Calculated properties

formula	space group	case	functional	remark	mean electron effective mass [m_e]	observed
InGaAl₂O₆	R3	-	GGA-PBE	-	0.30	-
potassium trifluorozincate	Pm3̄m	in the unit cell of KCdF₃	GGA-PBEsol	-	0.42	-
BaCu₂O₂	I4₁/amd	under biaxial strain of -4.5% in the (100) plane, other dimensions fixed	r²SCAN	-	0.33	-
Ge₃Si₃N₈	C2	uniaxially strained by +1.2% along [001]	GLLB-SC	-	0.36	-
PbTi2SiO8	P3m1	-	r²SCAN	-	0.80	-
TiSiC₂	P3m1	-	r²SCAN	doubtful	0.31	-
Ge₂HfSiN₄O₂	P1	uniaxially strained by +2% along [010]	GGA-PBE	-	0.44	-
Sn₄S₃Se₅	Cm	-	PBE+D3(BJ)	doubtful	0.29	-
Sb₂AsPO₈	C2	-	GGA-PBEsol	-	0.98	-
TaNbO₅	Pmm2	-	rSCAN	-	0.71	-
antimony(III) oxide	Fdd2	-	PBE+D4	doubtful	1.13	-
HfZrTi₂S₈	Cmm2	under biaxial strain of -1% in the (001) plane	GFN1-xTB (tight binding)	doubtful: the gap is so narrow that the bands may be inverted	3.38	-
Ge₃CO₈	C2	-	GGA-PBEsol	-	0.49	-
Sr₂TiSnO₆	P4/mmm	under 2 GPa	vdW-DF-C09	-	0.64	-
CsCu₃S₂	P3̄m1	-	GGA-PBE	-	0.48	-
NaLiNb₂O₆	R3	under biaxial strain of +0.8% in the (112̄0) plane	GGA-PBE	-	1.42	-
InAlAs₂	P3m1	uniaxially strained by +1.2% along [0001]	GGA-PBEsol	-	0.04	-
BiMn₂VO₇	Cm	under biaxial strain of +1% in the (001) plane	LAK	-	0.97	-
AlBN₂	P3m1	-	AM05	-	0.49	-
Ga₄Se₃S	R3m	-	PBE+D3(BJ)	-	0.14	-
InPS₄	I4̄	under 2 GPa	PBEsol+D3(BJ)	-	0.37	-
CdZn₇Te₈	R3m	under biaxial strain of +1% in the (0001) plane	PBE+D4	-	0.07	-
AgLuS₂	R3̄m	in the unit cell of KLuS₂	revTPSS	-	0.21	-
WSeTe	-	2D sheet, ε_biax = +1% in plane	GGA-PBEsol	-	0.35	-
AgYF₂I₂	R3m	-	PBE+D3(BJ)	doubtful	0.53	-
NaLaScNbO₆	C2/m	uniaxially strained by +2% along [100]	r²SCAN	doubtful	0.90	-
Ba₄CaZr₅O₁₅	Cmmm	-	r²SCAN	-	0.52	-
SnGeO₄	I4₁md	under biaxial strain of +1.5% in the (001) plane	revPBE+D3	-	0.14	-
ScGaO₃	C2/m	uniaxially strained by -3% along [100]	GLLB-SC	-	0.47	-
HfSi4C5	R3m	-	GFN1-xTB (tight binding)	-	3.10	-
bismuth oxyselenide	I4/mmm	-	GLLB-SC	-	0.21	electron mass = 0.14 m_e (body-centred tetragonal, single crystal, in the basal plane, 10 K, ARPES)
Pb₄Al₂TaNbO₁₂	I4/mmm	-	GGA-PBE	doubtful	0.44	-